DFT results

DFT (PBE) gives Ba$_{2}$Fe$_{2}$OS$_{2}$F$_{2}$ (space group I4/mmm) ([001] axis strained uniaxially by -3.6%) a largest spin moment on one atom of 3.493 μB.
r2SCAN+D4 predicts that ordered ZnSe$_{0.4}$Te$_{0.6}$ (space group Cm) (remark: doubtful: it includes the strain energy of another functional's geometry) has a formation energy of -0.6 eV/atom.
DFT (PBE) gives BaCuB$_{2}$O$_{5}$ (space group C2) a lattice constant a of 6.494 Å, a lattice constant b of 9.254 Å, a lattice constant c of 4.124 Å, a density of 4.081 g/cm³, a mean distance to the nearest neighbour of 1.587 Å and a β of the conventional cell of 96.69 °. In experiments on it, a = 6.485, b = 9.165, c = 3.971 Å (on the paper's own axes).
PBE0 predicts that H$_{2}$NiO$_{2}$ (space group C2/m) has a theoretical band gap of 5.2 eV. Measurements on H2NiO2 (P-3m1) find an optical gap of 3.7 eV (approximate, p-type, discharged electrode material, optical absorption).
PBE+D3(BJ) predicts that MoW3S6Se2 (space group Cm) (+1.6% uniaxial strain along [001]) has a lattice constant a of 25.14 Å, a lattice constant b of 3.173 Å, a lattice constant c of 5.601 Å, a density of 7.609 g/cm³, a mean distance to the nearest neighbour of 2.428 Å and a shortest distance from S to its first shell of neighbours of 2.401 Å.
rev-vdW-DF2 gives GeSc$_{4}$Te$_{7}$ (space group P-3m1) (ε$_{biax}$ = +1.6% in the (0001) plane, all other strains zero) a theoretical band gap of 0.5 eV.
DFT (PBE) gives Fe$_{4}$Zr$_{2}$Ge$_{5}$ (space group Ibam) a largest spin moment on one atom of 2.170 μB.
PET-OMat-S (machine-learned potential) predicts that Pt$_{3}$Li$_{3}$ZnSn (space group Pmm2) has a formation energy of -0.5 eV/atom.
DFT (PBEsol) gives cubic lead zirconate (space group Pm-3m) an energy relative to the I4/m structure of -9.31 meV/atom.
HSE06@PBE gives a sheet of WRe2S3Se3 (+2% biaxial strain in its plane) (remark: doubtful) an ionization potential of 5.0 eV.
DFT (PBE) gives IrPt$_{5}$GeSi$_{5}$ (space group Pm) a mean distance from the Ir site to its 6 nearest neighbours of 2.483 Å.
DFT (PBEsol) predicts that AuAg$_{2}$Sb$_{2}$ (space group Aea2) has a formation energy of 0.1 eV/atom.
GFN1-xTB (tight binding) gives AlB$_{3}$N$_{4}$ (space group P-43m) ([111] axis strained uniaxially by +4.5%) a volume of 7 Å³/atom.
PBEsol0 gives YScIn2N4 (space group R-3m) (-4.5% uniaxial strain along [11-20], other dimensions held) a theoretical smallest direct gap of 3.634 eV.
r2SCAN meta-GGA gives HfNb$_{2}$N$_{3}$ (space group P-3m1) a density of states within about 0.2 eV of the Fermi level of 0.416 states/eV per atom.
DFT (PBE) predicts that a 2D slab of VMoSe$_{2}$Te$_{2}$ has a formation energy of -0.5 eV/atom.
r2SCAN meta-GGA gives MoVN$_{2}$ (space group Pmm2) a density of states within about 0.2 eV of the Fermi level of 0.476 states/eV per atom and a mean Fermi velocity of 3.888 10⁵ m/s.
DFT (PBEsol) predicts that ordered FeSe$_{0.5}$Te$_{0.5}$ (space group P-6m2) has a lattice constant a of 3.880 Å, a density of 8.213 g/cm³ and a mean distance to the nearest neighbour of 2.454 Å.
rev-vdW-DF2 predicts that Ge$_{2}$OS (space group P-4m2) has a volume of 18 Å³/atom.
MACE-MPA-0 (machine-learned potential) gives CdSn$_{3}$O$_{4}$ (space group P4mm) (remark: doubtful: it includes the strain energy of another functional's geometry) a formation energy of -1.3 eV/atom.
r2SCAN meta-GGA predicts that LaYP2 (space group P4/mmm) (remark: doubtful) has a formation energy of -1.8 eV/atom.
DFT (PBEsol) gives Pb$_{3}$S$_{2}$Se (space group P-3m1) ([0001] axis strained uniaxially by +1.5%) a mean transverse strain of -0.515 %.
DFT (PBE) gives In$_{2}$HfZrSi$_{2}$ (space group P-3m1) (external pressure of 6 GPa) a change in volume of -5.305 %.
r2SCAN meta-GGA predicts that CaNi$_{4}$O$_{6}$ (space group Cmcm) has a largest spin moment on one atom of 1.370 μB.